DFT results

According to r2SCAN+rVV10, Ba2AuN (P-3m1) has a mean atomic volume of 27.3 A^3/atom.
At the PBE level, LaPd5 (P6/mmm) shows a net magnetization of 0.00 μ_B/atom.
According to r2SCAN, Co5Se6 (R-3) has a net magnetization of 0.07 μ_B/atom.
At the r2SCAN+D4 level, BiHgO2I (C2/c) shows a mean atomic volume of 23.1 A^3/atom.
At the vdW-DF3-opt2 level, HoPd4Au2Pb (I4/mmm) shows a theoretical density of 14.03 g/cm3, a formation energy with respect to competing phases of 56 meV per atom and a DOS(E_F) of 0.60 per eV per atom.
According to HSE06, calcium hexafluoroplatinate (CaPtF6) (R-3m) has a net magnetization of 0.00 μ_B/atom.
According to r2SCAN, KZn4Sb3O12 (R3) has a net magnetization of 0.00 μ_B/atom.
According to PBE, Zr2B2H3 (R-3m) has an E_f of -0.56 eV per atom.
At the r2SCAN level, barium hexafluoroiridate(IV) (BaIrF6) (R-3) (remark: the magnetic order is undecided) shows a largest atom-resolved magnetic moment of 0.51 Bohr magnetons, a saturation magnetic polarisation J_s of 0.10 T and an energy change from FM to the most stable non-FM ordering of 0.0 meV per magnetic atom.
At the PBE level, FeHf2O5 (Cmcm) shows a mean atomic volume of 13.7 A^3/atom.
At the r2SCAN level, Li3AuO4 (Cmmm) shows a net magnetization of 0.00 μ_B/atom.
According to HSE06, CsAlCl4 (P4/n) has a calculated band gap E_g of 6.84 eV.
According to r2SCAN+U, La2NiAlO6 (C2/m) has an E_f of -3.05 eV per atom.
At the r2SCAN level, Rb2NaIrF6 (Fm-3m) shows a net magnetization of 0.00 μ_B/atom.
At the PBE level, barium thorate (BaThO3) (Pnma) shows an E_f of -3.35 eV per atom.
According to r2SCAN, WPt3Zn (Imm2) (ISPIN = 1) has a B_0 of 251 GPa.
At the r2SCAN+rVV10 level, KAcSn2O6 (I-42m) shows a calculated band gap E_g of 2.25 eV.
At the r2SCAN level, Cs3CrF5 (P4/mbm) (remark: the magnetic order is undecided) shows a net magnetization of 0.44 μ_B/atom.
At the r2SCAN level, Be2FeN2 (P-3m1) shows a net magnetization of 0.00 μ_B/atom.
Experimentally, MnGa2Se4 (I-4) has a band gap of 2.67 eV (defective chalcopyrite, single crystal, 0 K, temperature-dependent optical absorption). At the r2SCAN+rVV10 level, MnGa2Se4 (I-4) shows a calculated minimum vertical gap between the valence and conduction bands of 2.00 eV.
According to r2SCAN+U, titanium(III) chloride (TiCl3) (P-1) has a calculated minimum vertical gap between the valence and conduction bands of 1.41 eV.
According to PBEsol+DMFT at 600 K with a fixed double counting, paramagnetic, SrCu2O3 (Cmmm) (double counting: fixed, kelvin: 600) has a DMFT quasiparticle mass enhancement m*/m_b of 3.8, an electronic specific heat coefficient γ per formula unit from dynamical mean-field theory of 17.5 mJ/(mol K²), a largest persistent on-site moment along one axis in the paramagnetic DMFT solution of 0.4 Bohr magnetons and a largest single-axis instantaneous local moment from dynamical mean-field theory of 0.83 Bohr magnetons.
According to r2SCAN+U, TlCo3O6 (C2/m) has a net magnetization of 0.00 μ_B/atom.
In experiments on BeO (wurtzite, P63mc), the band gap is 10.6 eV. At the DD-r2SCANH level, rock-salt beryllia shows a calculated band gap E_g of 12.17 eV.